{"compound": "GaV4S8", "space_group": "F-43m, No. 216", "method": "DFT-HSE06", "computed band gap [eV]": 0.3, "experimental value": "band gap 0.2 eV (single crystal, 300 K, extrapolation of the optical conductivity edge)"}
{"compound": "AlCrTa2O8", "space_group": "Cmm2, No. 35", "method": "PBE0", "largest atomic moment [μB]": 2.45, "magnetisation [T]": 0.00, "lead of parallel spins over the best other order [meV per magnetic atom]": -1}
{"compound": "GdAlTiO5", "space_group": "P-1, No. 2", "method": "r²SCAN+U", "remark": "the magnetic order is undecided", "net moment [μB/atom]": 0.0}
{"compound": "(11-20) MnAl2Si surface", "space_group": "P6_3/mmc, No. 194", "method": "DFT-r2SCAN", "work function [eV]": 4.4}
{"compound": "Hf8C5", "space_group": "R-3m", "system": "(01-12) surface", "method": "DFT-r2SCAN", "surface energy [J/m2]": 2.0}
{"compound": "(011) V6Mo5Ru surface", "space_group": "Immm, No. 71", "method": "DFT-r2SCAN", "surface energy [J/m2]": 3.3}
{"compound": "(031) La3AlC surface", "space_group": "Imma, No. 74", "method": "DFT-r2SCAN", "surface energy [J/m2]": 0.8}
{"compound": "Al7RuSi16O42(O2)3", "space_group": "P1, No. 1", "method": "r²SCAN+rVV10", "volume [Å³/atom]": 12}
{"compound": "Li4Sr3Mg2Sb2S4", "space_group": "P-3m1, No. 164", "method": "r²SCAN+rVV10", "net moment [μB/atom]": 0.0}
{"compound": "LiTeOF5 (lithium teflate)", "space_group": "P1, No. 1", "method": "derived from HSE06, and from the study of self-trapping (r²SCAN+rVV10, with the carrier's self-interaction removed), with any spin-orbit correction", "computed band gap, with any spin-orbit shift, less the depth of the self-trapped hole's level [eV]": 1.86}
{"compound": "TaNi2TeSe", "space_group": "Pnma, No. 62", "method": "r²SCAN+rVV10", "bulk modulus [GPa]": 56}
{"compound": "CsAcS2", "space_group": "P6_3/mmc, No. 194", "method": "DFT-HSE06", "computed least direct gap [eV]": 3.77, "computed band gap with spin-orbit coupling [eV]": 3.62}
{"compound": "K3BiO", "space_group": "P1, No. 1", "method": "DFT-r2SCAN", "volume [Å³/atom]": 34}
{"compound": "LiAl2AsS2", "space_group": "I-4m2, No. 119", "method": "r²SCAN+rVV10", "volume [Å³/atom]": 21}
{"compound": "VNi", "space_group": "P4/mmm, No. 123", "method": "DFT-r2SCAN", "net moment [μB/atom]": 0.0}
{"compound": "BaTh2W6Si6C3", "space_group": "P4/mmm, No. 123", "method": "DFT-r2SCAN", "shear modulus [GPa]": 112, "Young's modulus [GPa]": 277}